DFT results

r2SCAN+rVV10 run on C8H16Ba2O14 (space group No. 2) finished: rms vibrational amplitude of Ba in the a direction at 298 K = 0.131 angstrom, rms vibrational amplitude of Ba in the b direction at 298 K = 0.112 angstrom, rms displacement of Ba along c at 298 K = 0.107 angstrom, rms vibrational amplitude of H in the a direction at 298 K = 0.216 angstrom, rms vibrational amplitude of H in the b direction at 298 K = 0.180 angstrom, rms displacement of H along c at 298 K = 0.182 angstrom
DFT-r2SCAN run on olivine-type NaTmGeO4 (remark: without LO-TO splitting) finished: highest-frequency Γ mode without LO–TO splitting = 848 cm^-1
DFT-r2SCAN run on Ca2NbN3 (space group C2/c) finished: energy above hull (E_hull) = 17 meV per atom, atomisation energy per atom = 5.56 eV atom⁻¹, crystal density = 3.87 g/cm³
DFT-r2SCAN run on tetragonal ZrO2 finished: ω_max = 745 cm^-1, highest LO phonon frequency at Γ = 745 cm^-1, mean phonon frequency = 367 cm^-1, equivalent Debye temperature for the first phonon frequency moment = 704 K, largest phonon DOS gap = 0 cm^-1, E_ZPE = 68.2 meV per atom; vs observed: ZrO2 (fluorite, Fm-3m): zone-centre LO phonon = 680 cm⁻¹
r2SCAN and r2SCAN+rVV10 run on Bi2Se2S (space group R3m) finished: highest polar LO phonon frequency = 246 cm^-1
DFT-r2SCAN run on Ca2Al2O5 (space group Ima2) (remark: signs depend on the cell's orientation) finished: frequency-doubling coefficient d33 = 0.41 pm/V, frequency-doubling coefficient d32 = -0.22 pm/V, frequency-doubling coefficient d31 = -0.16 pm/V
DFT-r2SCAN run on IrSbTe (space group P213) (remark: signs depend on the cell's orientation) finished: linear electrooptic coefficient r41 (electronic only) = 0.42 pm/V
HSE06 + SOC run on La2AuAs2O (space group No. 12) finished: S_undoped(300 K) with DOS scattering = -9 μV/K, S_undoped(600 K) with DOS scattering = 88 μV/K, S_undoped(900 K) with DOS scattering = 112 μV/K
r2SCAN+U run on InCr(BO3)2 (space group No. 148), T = 600 K finished: 50% thermal conductivity accumulation frequency at 100 nm grain size = 112 cm^-1, 90% thermal conductivity accumulation frequency at 100 nm grain size = 293 cm^-1
r2SCAN+rVV10 run on Cu2MgSnTe4 (space group No. 82), T = 300 K finished: median free path of the heat carriers = 140 nm, median speed of heat-carrying phonons = 1.8 km/s, thermal-conductivity-weighted median phonon lifetime = 76 ps
DFT-r2SCAN run on monoclinic HfO2 (space group P21/c) finished: 1D u_rms(Hf) at 298 K = 0.051 angstrom, 1D u_rms(O) at 298 K = 0.070 angstrom
DFT-r2SCAN run on NbW6Mo (space group No. 123) finished: electron-phonon interaction constant λ_el-ph = 0.21, share of the total EPC constant due to the three lowest-frequency phonon branches = 14 %, critical temperature for superconductivity = 0.00 K, anisotropic superconducting transition temperature = 0.00 K, Sommerfeld constant γ including the electron-phonon factor (1 + λ) = 8.0 mJ/(K² mol of formula units), spin-summed density of states at the Fermi energy = 0.35 per eV per atom
r2SCAN+rVV10 run on Ge2Sb2Se5 (space group P-3m1) finished: Ge-projected ⟨ω_ph⟩ = 125 cm^-1, Sb-projected ⟨ω_ph⟩ = 94 cm^-1, Se-projected ⟨ω_ph⟩ = 118 cm^-1
DFT-r2SCAN run on SrBi2O4 (space group I41) finished: mean onsite force constant of the strontium atoms = 77 N/m, mean onsite force constant of the bismuth atoms = 251 N/m, mean onsite force constant of the oxygen atoms = 128 N/m
DFT-r2SCAN run on BaSrCu2S2F2 (space group No. 99) finished: main Raman peak position = 94 cm^-1, strongest Raman peak area as % of total spectral area = 37, scattering efficiency of the strongest Raman line = 650 ×10⁻⁹ per cm per sr, Raman efficiency (total) = 1700 ×10⁻⁹ per cm per sr, average electronic dielectric constant = 5.01
DFT-r2SCAN run on Ba4Ti3O10 (space group No. 42) finished: ω_max = 770 cm^-1, highest LO phonon frequency at Γ = 676 cm^-1, mean phonon frequency = 303 cm^-1, equivalent Debye temperature for the first phonon frequency moment = 581 K, largest phonon DOS gap = 24 cm^-1, E_ZPE = 56.3 meV per atom
DFT-r2SCAN run on orthorhombic ZnSb (space group No. 61) finished: 1D u_rms(Zn) at 298 K = 0.124 angstrom, 1D u_rms(Sb) at 298 K = 0.098 angstrom
HSE06 + SOC run on RuGa2 (space group No. 70), holes in the valence band finished: S (600 K, doping 1e+18 cm⁻³) = 376 μV/K, S (600 K, doping 1e+19 cm⁻³) = 202 μV/K, S (600 K, doping 1e+20 cm⁻³) = 96 μV/K
DFT-r2SCAN run on MgTiNi2Sb2 (space group I-42d) finished: ω_max = 288 cm^-1, highest LO phonon frequency at Γ = 288 cm^-1, mean phonon frequency = 195 cm^-1, equivalent Debye temperature for the first phonon frequency moment = 375 K, largest phonon DOS gap = 10 cm^-1, E_ZPE = 36.3 meV per atom
DFT-r2SCAN run on chalcopyrite TlCuS2 (space group I-42d) finished: 1D u_rms(Tl) at 298 K = 0.118 angstrom, 1D u_rms(Cu) at 298 K = 0.128 angstrom, 1D u_rms(S) at 298 K = 0.106 angstrom
DFT-r2SCAN run on LaRhSi (space group P213) finished: 1D u_rms(La) at 0 K = 0.040 angstrom, 1D u_rms(Rh) at 0 K = 0.041 angstrom, 1D u_rms(Si) at 0 K = 0.052 angstrom
DFT-r2SCAN run on BaB2O4 (space group Pbcn) finished: electronic part of the relative permittivity (ε_el) = 2.66, lattice contribution to the static dielectric constant = 3.99, refractive index = 1.63, linear birefringence = 0.139, normal-incidence reflectivity from ε_∞ = 0.058, electronic polarizability = 8.40 Å³ per formula unit; vs observed: BaB2O4 (β, R3c): refractive index = 1.66 (single crystal), size of the birefringence = 0.12 (single crystal, at 532 nm)
r2SCAN + SOC run on ε-Ag2V4O11 (space group C2/m), electrons (remark: The undoped crystal's own electrons and holes change the coefficient by 10 μV/K or more up to 10¹⁸ per cm³ at 600 K and up to 10¹⁹ at 900 K, and the second set's often at heavier doping and lower temperature too. Those values hang on the gap, and on giving electrons and holes the same relaxation time. r2SCAN usually makes a gap too narrow. HSE06 gives these bands a gap of 1.87 eV) finished: maximum power factor per unit relaxation time (PF/τ) at 300 K = 10 ×10¹⁰ W/(m K² s), maximum power factor per unit relaxation time (PF/τ) at 600 K = 16 ×10¹⁰ W/(m K² s), maximum power factor per unit relaxation time (PF/τ) at 900 K = 20 ×10¹⁰ W/(m K² s)
DFT-r2SCAN run on Ba2CrN3 (space group No. 2) finished: rms vibrational amplitude of Ba in the a direction at 298 K = 0.103 angstrom, rms vibrational amplitude of Ba in the b direction at 298 K = 0.091 angstrom, rms displacement of Ba along c at 298 K = 0.092 angstrom, rms vibrational amplitude of Cr in the a direction at 298 K = 0.074 angstrom, rms vibrational amplitude of Cr in the b direction at 298 K = 0.074 angstrom, rms displacement of Cr along c at 298 K = 0.070 angstrom
r2SCAN+rVV10 run on K2AuP (space group No. 63) finished: 1D u_rms(K) at 0 K = 0.067 angstrom, 1D u_rms(Au) at 0 K = 0.041 angstrom, 1D u_rms(P) at 0 K = 0.056 angstrom
r2SCAN + SOC run on BaO2 (space group Cmce), electrons finished: S (300 K, doping 1e+18 cm⁻³) = -700 μV/K, S (300 K, doping 1e+19 cm⁻³) = -502 μV/K, S (300 K, doping 1e+20 cm⁻³) = -309 μV/K, S (300 K, doping 1e+21 cm⁻³) = -137 μV/K
DFT-r2SCAN run on Hf3Ni2Si3 (space group No. 63) finished: F_vib(50 K) = 41 meV per atom, F_vib(100 K) = 39 meV per atom, F_vib(200 K) = 24 meV per atom, F_vib(298 K) = -1 meV per atom, F_vib(600 K) = -117 meV per atom, F_vib(1000 K) = -330 meV per atom
r2SCAN + SOC run on LiH4IO6·H2O (space group No. 2), holes in the valence band finished: maximum power factor per unit relaxation time (PF/τ) at 300 K = 8.4 ×10¹⁰ W/(m K² s), maximum power factor per unit relaxation time (PF/τ) at 600 K = 12 ×10¹⁰ W/(m K² s), maximum power factor per unit relaxation time (PF/τ) at 900 K = 13 ×10¹⁰ W/(m K² s)
r2SCAN+rVV10 run on K6CdTe4 (space group No. 186) finished: P_sp = 0.4 μC cm⁻², upper-bound estimate of the polarization reversal barrier E_b = 30.1 meV per atom, polar well depth ΔE per atom (upper bound) = 30.1 meV per atom, excess energy of the non-polar reference phase over the polar crystal = 30.1 meV per atom
DFT-r2SCAN run on Cu2MgSiSe4 (space group I-42m) (remark: signs depend on the cell's orientation) finished: ionic contribution to the Pockels coefficient r41 = 0.32 pm/V, ionic contribution to the Pockels coefficient r63 = -0.20 pm/V
DFT-HSE06 run on Y2Ti2O7 (space group No. 12) finished: electronic part of the relative permittivity (ε_el) = 3.61, refractive index = 1.90, linear birefringence = 0.063, normal-incidence reflectivity from ε_∞ = 0.096, electronic polarizability = 18.0 Å³ per formula unit; vs observed: Y2Ti2O7 (Fd-3m): refractive index = 2.34 (quoted bulk value)
r2SCAN+U and HSE06 run on RbFeF3 (space group No. 65) finished: position of the strongest infrared absorption band = 412 cm^-1, I_IR of the strongest band = 190 km/mol, total IR intensity = 1066 km/mol, highest polar LO phonon frequency = 496 cm^-1